PBE run on CuO (P42/mmc), (101) surface, 7.7 Å film finished: workfunction = 5.40 eV; vs experiment: CuO (C2/c): work function 5.34 eV (photoelectric threshold of semiconductor, surface possibly not fully clean)
PBEsol run on Zr2CSi (Pmc2_1), (010) surface plane, 10.1 Å thin film finished: workfunction = 3.92 eV
PBEsol run on SrIn2, (10-10) film, about 9 Å thick, with Mg for the outermost In finished: workfunction = 3.65 eV
optB88-vdW run on HfNiSi4 (R-3m), (11-20) surface plane, 5.5 Å thin film finished: workfunction = 4.51 eV
PBEsol run on ScAgGe (P-62m), (10-10) surface plane, 3.9 Å thin film finished: workfunction = 4.21 eV
PBE run on TaV (Cmmm), (100) surface, 4.8 Å film finished: workfunction = 3.63 eV
PBEsol run on magnesium silicon nitride (MgSiN2) (R-3m), (10-10) surface plane, 4.1 Å thin film finished: workfunction = 3.52 eV
PBEsol run on HfZr2N3 (Immm), (010) surface plane, 9.1 Å thin film finished: workfunction = 2.20 eV
PBEsol run on Si, (001) film, about 10 Å thick, with In for the outermost Si finished: workfunction = 3.97 eV
PBEsol run on germanium(IV) oxide (GeO2), film with its surfaces parallel to the (001) planes, roughly 7 Å in thickness, outermost Ge sites occupied by W finished: workfunction = 3.66 eV
LDA+U run on CuSnO2 (P4mm), 2D form, 3-layer slab (remark: doubtful) finished: workfunction = 5.41 eV
PBE run on rock-salt lutetium monosulfide, (001) surface plane, 13.3 Å thin film finished: workfunction = 2.32 eV
PBE run on InSn (C2/m), (010) surface, 5.1 Å film finished: workfunction = 4.04 eV
LDA run on InAl6, film with its surfaces parallel to the (100) planes, approximately 14 Å thick, {221} in cubic notation finished: workfunction = 4.16 eV
r2SCAN+rVV10 run on 1T-VTe2 (P-3m1), sheet, 1 layer (remark: doubtful) finished: workfunction = 4.70 eV; vs experiment: VTe2 (P-3m1): work function 4.7 eV (film, 1 layer, (001) face, 300 K, synchrotron photoemission)
PBE run on TiTaCN (R3m), (11-20) surface, 4.6 Å film finished: workfunction = 3.55 eV